crystal	symmetry	case	theory	remark	result	experiment
Ba6YCu3	P-3m1	-	DFT (r2SCAN)	-	net magnetic moment 0.0 μB/atom	-
CoZrAs2O6	I-42d	-	r2SCAN+U	-	largest atomic moment 2.56 μB; magnetisation 0.00 T; lead of parallel spins over the best other order -3 meV per magnetic atom	-
Ti2WB2P2	P63/mmc	without spin polarization	DFT (r2SCAN)	-	formation energy -1.0 eV/atom	-
Hf5Ru11B4	P4/m	-	DFT (r2SCAN)	-	shear modulus 130 GPa; Young's modulus 334 GPa	-
InO(OH)	P213	-	DFT (r2SCAN)	-	volume 10 Å³/atom	InO(OH) (Pmn21): volume 9.80 Å³/atom (diffraction)
SrNiPd4Sb3	Cmcm	-	DFT (r2SCAN)	-	formation energy -0.6 eV/atom	-
Ca2CdIrO6	R-3	-	DFT (r2SCAN)	-	density 6.20 g/cm³; energy above competing phases 31 meV/atom; cohesive energy 4.85 eV/atom	-
KCd4P3	R-3m	-	r2SCAN+rVV10	-	formation energy -0.3 eV/atom	-
Se2Br2	Aea2	-	r2SCAN+D4	-	volume 31 Å³/atom	volume 31.48 Å³/atom (diffraction)
Eu4PBr5	C2/m	-	r2SCAN+rVV10	the magnetic order is undecided	net magnetic moment 2.8 μB/atom	-
BaHf2O5	Cmmm	-	GW (G0W0@r2SCAN)	-	calculated band gap 5.3 eV	-
Cs2LiVS4	Fddd	-	DFT (r2SCAN)	-	formation energy -1.4 eV/atom	-